First-principles data

Within DFT-PBE, aragonite calcium carbonate (Pnma) is found to have a calculated minimum direct band gap of 4.24 eV.
Within r2SCAN+D4, zirconium tetrachloride (P2/c) is found to have a calculated minimum direct band gap of 4.08 eV.
α-lithium nitride was studied in r2SCANh, where its calculated minimum direct band gap equals 2.29 eV.
B1 lithium chloride (on the r2SCAN structure) was studied in an optimally tuned hybrid, where its calculated minimum direct band gap equals 9.88 eV. As measured, LiCl (Fm-3m) has a band gap of 9.4 eV.
Within B3LYP, trippkeite copper(II) metaarsenite is found to have a calculated minimum direct band gap of 3.52 eV.
scheelite SrWO4 (I41/a) was studied in BLYP, where its calculated minimum direct band gap equals 4.36 eV.
Within B3LYP, SrSn2Se4 (Fdd2) (remark: it relaxed far from the starting structure) is found to have a calculated minimum direct band gap of 2.67 eV.
DyNiSb (F-43m) was studied in optB86b-vdW (remark: 4f levels left out), where its calculated minimum direct band gap equals 1.20 eV.